DFT results

At the DFT-r2SCAN level, a neutral nitrogen-on-phosphorus antisite defect (site 1 of 3) in Al3NP2 (P-4m2) (simulation box of 48 atoms) shows an avg. 1NN radial relaxation around the defect (+ outward, − inward) of -0.325 angstrom and a maximum host-atom displacement of 0.358 angstrom.
At the PET-OMat-S (machine-learned potential) level, a substitutional rubidium impurity at the barium site in tetragonal TiBaO3 (P4mm) (1 in every 8 substituted) shows a substitution energy of 3.78 eV.
At the r2SCAN+SOC level, a neutral copper-on-aluminum antisite defect (site 1 of 6) in Al6CuNi3Ru2 (P4mm) (simulation box of 48 atoms) shows an average DOS within approximately ±0.4 eV of the Fermi level of 0.437 states/eV per atom.
According to DFT (LDA), a substitutional phosphorus impurity at the oxygen site (site 8 of 8) in Ti2NbHfO8 (Pmm2) (1 in every 16 substituted) (remark: doubtful: it includes the strain energy of another functional's geometry) has a substitution energy of 6.12 eV.
According to DFT-PBEsol, a (1 0 0)-oriented Pt6IrFe surface (I4/mmm) (film thickness 5.8 Å) has a work function Φ of 5.59 eV.
Experimentally, bulk LiO (P63/mmc) has an optical gap of 3.0 eV (powder, 295 K, UV/Vis diffuse reflectance). At the DFT (LDA) level, the (110) surface of LiO (Pnma) (7.9 Å film) shows a calculated E_gap of 2.29 eV.
According to HSE06+D3(BJ), a substitutional vanadium impurity at the molybdenum site (site 2 of 2) in Mo2TiS6 (Cm) (1 in every 6 substituted) has an average DOS within approximately ±0.4 eV of the Fermi level of 0.114 states/eV per atom, a spin polarization near EF of -2.27 %, a M_tot per cell of 1 μ_B and a largest single-site spin moment (m_max) of 0.991 μ_B.
According to HISS, a (0 1 0)-oriented CaCO3-IIIb surface (film thickness 12.1 Å) has a CBM depth below vacuum of 1.02 eV.